DFT-PBE gives rhombohedral BiAlO3 [R3c] (at 2.5 GPa, started as P1) a volume per atom of 11.2 Å^3/atom.
DFT-PBEsol gives hafnium oxide [P4₂/nmc, no. 137] (under biaxial strain of +2% in the (110) plane) a mean in-plane stress σ_∥ (positive = tensile) of 7.986 GPa.
DFT-PBE gives RhCoCuAl [F-43m, no. 216] a volume per atom of 12.6 Å^3/atom.
r2SCAN+rVV10 predicts that La₂TiNiO₆ [Fm-3m, no. 225] has a magnetic moment of 0.20 μB per atom.
DFT (r2SCAN) gives ordered InSb₀.₂₅P₀.₇₅ [P-43m, no. 215] (under biaxial strain of +3% in the (001) plane) a crystal density of 4.881 g/cm3, an average nearest-neighbour interatomic distance of 2.632 angstrom, a minimum first-shell coordination distance d_min of In of 2.610 angstrom, a maximum first-shell In–neighbour separation r_max of 2.775 angstrom and a strain component in the direction normal to (001) of -3.276 %.
PET-MAD-S 1.6 (machine-learned potential) gives barium titanate [Amm2, no. 38] (at a pressure of 4 GPa) a volume per atom of 12.6 Å^3/atom. When BaTiO3 (Amm2) at ambient pressure is measured, the volume is 12.87 Å³/atom (diffraction).
DFT-PBEsol predicts that SrSc₂SnO₆ [R32, no. 155] has an E_f of -2.80 eV per atom.
DFT (r2SCAN) gives CrZrCN [R3m] (remark: not the ground state; doubtful: it includes the strain energy of another functional's geometry) an E_f of -0.93 eV per atom.
DFT (r2SCAN) predicts that HfV₂Si₆ [C222, no. 21] has an average DOS within approximately ±0.2 eV of the Fermi level of 0.283 states/eV per atom.
DFT (LDA) predicts that CGeSi10 [Cm] (remark: doubtful: it includes the strain energy of another functional's geometry) has an E_f of 0.17 eV per atom.
HSE06@PBE predicts that 3C-silicon carbide [F-43m, no. 216] ([110] axis strained by +3%, remaining dimensions unchanged) has a computed direct band gap of 5.425 eV. In the lab, unstrained SiC (cubic, F-43m) shows a smallest direct gap of 6.0 eV (300 K).
DFT (LDA) gives InAlN2 [P3m1] (+2% biaxial strain in the (0001) plane) a strain energy E_s of 9.963 meV atom⁻¹ and a mean in-plane stress σ_∥ (positive = tensile) of 6.093 GPa.
DFT-PBEsol predicts that Co₂PdNi₂ [R-3m, no. 166] has a magnetic moment of 1.04 μB per atom.
HSE06@PBE gives a free-standing 2D crystal of GeSb₂Se₂Te₂ (remark: doubtful) a VBM depth below vacuum of 6.16 eV.
DFT-PBEsol predicts that B2 CoFe has an elastic modulus C12 of 177.8 GPa, an elastic modulus C44 of 143.7 GPa, a maximum local spin moment of 2.714 Bohr magnetons, a Poisson's ratio (Hill) of 0.301, a polycrystalline longitudinal elastic wave velocity v_l of 6.318 km/s and a shear sound speed (polycrystalline) of 3.370 km/s. In the lab, it shows an ordered moment of 2.9 μB (for Fe).
HSE06+D3(BJ) predicts that B3Sb2As [Imm2] (+0.75% biaxial strain in the (001) plane) has a computed band gap E_g of 1.26 eV.